Q: What does r2SCAN+rVV10 give for tetragonal TlSe?
A: The V/N is 28.4 Å^3/atom.
As measured, it has a volume of 28.02 Å³/atom (diffraction).

Task: estimate the HSE06 hybrid DFT result for LuBi3O6 (R-3, no. 148).
Answer: V/N 17.2 Å^3/atom

Q: What does r2SCAN meta-GGA give for PbSiO4 (I-4, no. 82)?
A: The V/N is 17.9 Å^3/atom.

Q: What does r2SCAN+rVV10 give for Ge2Sb2S5 (P-3m1)?
A: The V/N is 22.8 Å^3/atom.